Simulation summary

ordered BaZr0.5Ti0.5O3 (P4mm), +1.5% isotropic strain within the (110) plane by PBE → lattice constant a 4.164 Å, lattice constant c 8.368 Å, density 5.836 g/cm³, mean distance to the nearest neighbour 2.196 Å, shortest distance from Zr to its first shell of neighbours 2.062 Å, longest distance from Zr to its first shell of neighbours 2.322 Å
half-Heusler ZrCoBi by r²SCAN → lattice constant a 6.185 Å, density 10.08 g/cm³, mean distance to the nearest neighbour 2.678 Å [observed: a = 6.174 Å (polycrystal, X-ray diffraction)]
MnNiP (P-62m), -1.5% isotropic strain within the (0001) plane by LDA → lattice constant a 5.637 Å, lattice constant c 3.431 Å, density 7.629 g/cm³, mean distance to the nearest neighbour 2.189 Å, shortest distance from Mn to its first shell of neighbours 2.266 Å, longest distance from Mn to its first shell of neighbours 2.624 Å
LuSc2N3 (Immm) by PBE → lattice constant a 3.254 Å, lattice constant b 4.615 Å, lattice constant c 9.767 Å, density 6.949 g/cm³, mean distance to the nearest neighbour 2.273 Å